DFT results

r2SCAN+D3(BJ)-ATM gives cubic YGaF6 (Fm-3m, cubic) (remark: without LO-TO splitting) an ω_max(Γ) of 658 cm^-1. DFT (PBEsol) predicts that tetragonal ReAlPb (P4/nmm, tetragonal) has a cell volume per atom of 18.9 Å³ per atom. DFT (PBEsol) predicts that tetragonal Cu4TiTe4 (I-42m, tetragonal) (remark: doubtful) has a mean clamped-ion dielectric constant of 13.71, an average lattice thermal conductivity at 300 K of 4.788 W/(m K), a κ_L perpendicular to c at 300 K of 5.082 W/(m K), a κ_ph ∥ c at 300 K of 4.200 W/(m K), a directionally averaged lattice thermal conductivity at 300 K without isotope scattering of 4.836 W/(m K) and a polarization-averaged long-wavelength refractive index of 3.703. DFT (PBEsol) gives rhombohedral Rh2PtNiAl4 (R-3m, rhombohedral) a minimum optical phonon frequency ω_min at the Γ point (imaginary modes negative) of 99.18 cm^-1. r2SCAN meta-GGA gives monoclinic In2Al2PAs3 (Cm, monoclinic) (remark: doubtful) a mean clamped-ion dielectric constant of 9.291 and a polarization-averaged long-wavelength refractive index of 3.048. DFT (PBEsol) gives Ca2Al3GaTe8 (Pm) a theoretical smallest direct gap of 1.170 eV. DFT (PBEsol) gives cubic BaRaZrSnO6 (F-43m, cubic) a speed of sound (shear waves, polycrystal) of 3.512 km s⁻¹ and a Debye temperature (elastic) of 475.8 K. MACE-MPA-0 (machine-learned potential) predicts that trigonal Mg2HgZn3Te6 (P3m1, trigonal) (on the lattice of Cd2HgZn3Te6) (remark: without LO-TO splitting) has an ω_max(Γ) of 257 cm^-1. TM gives Y4InAl (P-6m2) a cell volume per atom of 26.9 Å³ per atom. DFT (PBEsol) gives tetragonal YRhInAl4 (P4/mmm, tetragonal) a theoretical E_gap of 0.00 eV. HSE06 hybrid DFT predicts that black orthorhombic CsPbI3 (+0.5% biaxial strain in the (001) plane) has an a of 10.85 angstrom, a cell parameter along the b axis of 4.886 angstrom, a unit cell dimension c of 18.02 angstrom, a mass density of 5.012 g/cc, an average nearest-neighbor distance ⟨d_NN⟩ of 3.343 angstrom and a minimum first-shell coordination distance d_min of Cs of 3.971 angstrom. In the lab, CsPbI3 (Pnma) shows a = 10.434, b = 4.79, c = 17.761 Å (293 K, diffraction, on the paper's own axes). r2SCAN meta-GGA gives rhombohedral CdHg6Se5Te2 (R3m, rhombohedral) (on the lattice of MgHg6Se5Te2) an average nearest-neighbor distance ⟨d_NN⟩ of 2.697 angstrom and a mean distance d_avg of the 4 nearest atoms from the Cd site of 2.746 angstrom. r2SCAN meta-GGA predicts that tetragonal Mg5Co (P4/mmm, tetragonal) has a bulk resistivity × MFP, c direction of 11.26 10⁻¹⁶ Ω m². HSE06 hybrid DFT predicts that monoclinic YInF4 (C2/c, monoclinic) has a theoretical smallest direct gap of 3.609 eV. r2SCAN meta-GGA gives Cs2HfBr4I2 (I4/mmm) a cell volume per atom of 40.0 Å³ per atom. MACE-MPA-0 (machine-learned potential) predicts that hexagonal TiAg3 (P63/mmc, hexagonal) has a cell volume per atom of 17.5 Å³ per atom. MS2 gives LaPdGaSn (R3m) (on the lattice of LaPdGaAl) a DOS near E_F (about ±0.2 eV) of 0.508 states/eV per atom and a mean Fermi speed of 5.087 10⁵ m/s. r2SCAN meta-GGA gives orthorhombic MnNi5 (Cmmm, orthorhombic) an a of 3.527 angstrom, a cell parameter along the b axis of 10.57 angstrom, a unit cell dimension c of 3.528 angstrom, a mass density of 8.798 g/cc, an average nearest-neighbor distance ⟨d_NN⟩ of 2.464 angstrom and a minimum first-shell coordination distance d_min of Mn of 2.494 angstrom. r2SCAN meta-GGA gives In2Al2As3Bi (Amm2) (remark: without LO-TO splitting) an ω_max(Γ) of 339 cm^-1. r2SCAN meta-GGA predicts that monoclinic Pb2CdSe2Te (Cm, monoclinic) has a cell volume per atom of 28.9 Å³ per atom. DSH predicts that half-Heusler TiIrSb (F-43m) has a theoretical E_gap of 1.63 eV. When TiIrSb (F-43m) is measured, the optical gap is 2.4 eV (diffuse reflectance). HSE06 hybrid DFT predicts that hexagonal Sc3RhAl3Si2 (P-62m, hexagonal) has a DOS near E_F (about ±0.2 eV) of 0.249 states/eV per atom. HSE06 hybrid DFT gives stannite Cu2ZnSiTe4 (I-42m) (at 6 GPa) (remark: without LO-TO splitting) an ω_max(Γ) of 398 cm^-1. HSE06 hybrid DFT gives Ag2SbAlTe4 (I-4) an effective mass of electrons of 0.53 m_e. HSE06 hybrid DFT gives monoclinic In2Ga2PSbAs2 (Pm, monoclinic) a cell volume per atom of 26.4 Å³ per atom. DFT (PBEsol) predicts that AlZr2Ti (P4/mmm) has a bulk elastic modulus of 108 GPa. DFT (PBEsol) predicts that orthorhombic Ca2RhSi (Amm2, orthorhombic) (remark: without LO-TO splitting) has an ω_max(Γ) of 391 cm^-1. PET-OMAD-S (machine-learned potential) gives cubic LaAu4Zn (F-43m, cubic) (remark: without LO-TO splitting) an ω_max(Γ) of 209 cm^-1. PET-OMat-S (machine-learned potential) gives orthorhombic Zr2AuAg (Cmmm, orthorhombic) a minimum optical phonon frequency ω_min at the Γ point (imaginary modes negative) of 73.91 cm^-1. PET-OMat-S (machine-learned potential) predicts that tetragonal Ir4Ni (I4/m, tetragonal) has a G_H of 162.1 GPa, a polycrystalline Young's modulus (Hill) of 412.7 GPa, an elastic stiffness constant C11 of 486.2 GPa, an elastic stiffness constant C12 of 209.6 GPa, an elastic stiffness constant C13 of 217.7 GPa and an elastic stiffness constant C33 of 461.8 GPa. vdW-DF3-opt1 predicts that ZrIr2In (P4/mmm) has a formation energy per atom of -0.58 eV/atom. r2SCAN meta-GGA predicts that HfZrNiS4 (Cm) has a theoretical smallest direct gap of 0.220 eV.